Calculated properties

According to DFT (r2SCAN), K3WS4 in I-43m has an electronic density of states near the Fermi level (within about 0.4 eV) of 0.543 states/eV per atom. According to DFT (r2SCAN), ordered FeSn1.5Si0.5 in I4mm has an electronic density of states near the Fermi level (within about 0.4 eV) of 0.374 states/eV per atom, a spin polarisation of the electronic states near the Fermi level of -7.86 %, a highest Gamma-point phonon wavenumber of the calculated cell of 274.7 cm^-1, a max. atomic spin moment m_s of 2.228 μB and a formation energy referenced to the P4/mmm phases of FeSi2 and FeSn2 of 116.1 meV atom⁻¹. At the DFT (PBEsol) level, CsKBiF6 in P3m1 (remark: doubtful: the average over energy may be far from the value at the Fermi level itself, and can even change the other way) shows an electronic density of states near the Fermi level (within about 0.4 eV) of 0.294 states/eV per atom. At the rVV10 level, 1T-NbTe2 shows an electronic density of states near the Fermi level (within about 0.4 eV) of 0.640 states/eV per atom and a highest Gamma-point phonon wavenumber of the calculated cell of 243.8 cm^-1. According to DFT (PBEsol), Y6Sb3Te2Se in C2/m has an electronic density of states near the Fermi level (within about 0.4 eV) of 0.384 states/eV per atom, a G_Hill of 38.51 GPa, a Young's modulus (Voigt–Reuss–Hill average) of 97.59 GPa, a highest Gamma-point phonon wavenumber of the calculated cell of 191.0 cm^-1, a formation energy referenced to the P4/mmm phases of Y2SbTe and Y2SbSe of -4.056 meV atom⁻¹ and a ν_VRH of 0.267. At the hybrid DFT (HSE06) level, Ge4TeSSe6 in P3m1 shows an electronic density of states near the Fermi level (within about 0.4 eV) of 0.289 states/eV per atom. At the SOGGA level, MnCoNi10 in C2/m shows an electronic density of states near the Fermi level (within about 0.4 eV) of 1.268 states/eV per atom, a spin polarisation of the electronic states near the Fermi level of -45.48 % and a max. atomic spin moment m_s of 3.045 μB. At the rMS-RPBEl level, HfPt4Se9Te in P3m1 (+2.4% biaxial strain in the (0001) plane, other dimensions held) shows an electronic density of states near the Fermi level (within about 0.4 eV) of 0.229 states/eV per atom. According to hybrid DFT (HSE06), ScAgAl in Amm2 has an electronic density of states near the Fermi level (within about 0.4 eV) of 0.521 states/eV per atom. According to DFT (r2SCAN), Sc6CuAuIn4 in I4/mmm (+3% biaxial strain in the (001) plane) has an electronic density of states near the Fermi level (within about 0.4 eV) of 0.698 states/eV per atom, a strain energy per atom of 6.582 meV atom⁻¹ and an average in-plane normal stress (+ tensile, − compressive) of 1.754 GPa. At the AM05 level, Y2NO in C2/m shows an electronic density of states near the Fermi level (within about 0.4 eV) of 0.255 states/eV per atom. According to hybrid DFT (HSE06), MnFe2S4 in C2/m has an electronic density of states near the Fermi level (within about 0.4 eV) of 0.175 states/eV per atom and a spin polarisation of the electronic states near the Fermi level of 46.87 %. At the DFT (PBEsol) level, CuS in P63mc (+2.4% biaxial strain in the (0001) plane, other dimensions held) shows an electronic density of states near the Fermi level (within about 0.4 eV) of 0.810 states/eV per atom, a strain energy per atom of 12.15 meV atom⁻¹ and an average in-plane normal stress (+ tensile, − compressive) of 4.514 GPa. At the AM05 level, MnIrPtAu in Pmmm shows an electronic density of states near the Fermi level (within about 0.4 eV) of 0.913 states/eV per atom and a max. atomic spin moment m_s of 3.609 μB. Experiment gives Ni0.5Pt0.5 (alloy, Fm-3m) an ordered moment of 0.28 μB (for Ni, magnetic diffuse neutron scattering). At the HSEsol level, L10 NiPt in P4/mmm shows an electronic density of states near the Fermi level (within about 0.4 eV) of 0.378 states/eV per atom, a spin polarisation of the electronic states near the Fermi level of -36.90 % and a max. atomic spin moment m_s of 1.249 μB. According to optB88-vdW, Hf2Co in I4/mcm has an electronic density of states near the Fermi level (within about 0.4 eV) of 1.024 states/eV per atom. At the DFT (r2SCAN) level, Nb2Ni2SiGe in Imma shows an electronic density of states near the Fermi level (within about 0.4 eV) of 0.683 states/eV per atom, a highest Gamma-point phonon wavenumber of the calculated cell of 399.1 cm^-1 and a formation energy referenced to the P4/nmm phases of NbNiSi and NbNiGe of 3.010 meV atom⁻¹. According to DFT (PBEsol), Zr6CN5 in R32 (on the lattice of Nb6CN5) has an electronic density of states near the Fermi level (within about 0.4 eV) of 0.505 states/eV per atom. According to DFT (PBEsol), TaPt3 in Fmmm has an electronic density of states near the Fermi level (within about 0.4 eV) of 0.441 states/eV per atom. At the hybrid DFT (HSE06) level, Au6TeSe6 in R-3m shows an electronic density of states near the Fermi level (within about 0.4 eV) of 0.340 states/eV per atom. According to HSE06+D3(BJ), ReMo3S4Se2Te2 in P3m1 has an electronic density of states near the Fermi level (within about 0.4 eV) of 0.179 states/eV per atom. At the hybrid DFT (HSE06) level, Ti3Ag in P63/mmc shows an electronic density of states near the Fermi level (within about 0.4 eV) of 0.861 states/eV per atom and a highest Gamma-point phonon wavenumber of the calculated cell of 275.4 cm^-1. At the PBEsol+D3 level, AgAuCuSbSe4 in I-4 shows an electronic density of states near the Fermi level (within about 0.4 eV) of 0.423 states/eV per atom. According to DFT (r2SCAN), Pb3SnO in Pm-3m has an electronic density of states near the Fermi level (within about 0.4 eV) of 0.266 states/eV per atom. At the GAM level, AgTlSe2 in C2/m (remark: doubtful: this method may have relaxed the cell to another structure than the given one) shows an electronic density of states near the Fermi level (within about 0.4 eV) of 0.480 states/eV per atom. According to SCAN, ZrTiNi4Si4 in Cmmm has an electronic density of states near the Fermi level (within about 0.4 eV) of 0.622 states/eV per atom. According to MS-PBEl, MoRu2Si in P4/mmm has an electronic density of states near the Fermi level (within about 0.4 eV) of 0.564 states/eV per atom. At the hybrid DFT (HSE06) level, RuZr in R-3m shows an electronic density of states near the Fermi level (within about 0.4 eV) of 0.193 states/eV per atom. At the vdW-DF3-opt2 level, Ni2MoWGe4Si4 in C222 (lattice parameters set to Ti2MoWGe4Si4 values) shows an electronic density of states near the Fermi level (within about 0.4 eV) of 0.672 states/eV per atom. According to HSE12s, Zr4Nb4AlGa3 in Amm2 has an electronic density of states near the Fermi level (within about 0.4 eV) of 0.676 states/eV per atom. According to DFT (r2SCAN), La4Pd3O8 in I4/mmm ((001) plane strained biaxially by +1.6%, remaining dimensions unchanged) has an electronic density of states near the Fermi level (within about 0.4 eV) of 0.152 states/eV per atom, a strain energy per atom of 10.05 meV atom⁻¹ and an average in-plane normal stress (+ tensile, − compressive) of 6.598 GPa. At the hybrid DFT (HSE06) level, CrB-type YCo shows an electronic density of states near the Fermi level (within about 0.4 eV) of 0.525 states/eV per atom, a spin polarisation of the electronic states near the Fermi level of -15.37 %, a highest Gamma-point phonon wavenumber of the calculated cell of 346.5 cm^-1 and a max. atomic spin moment m_s of 1.701 μB.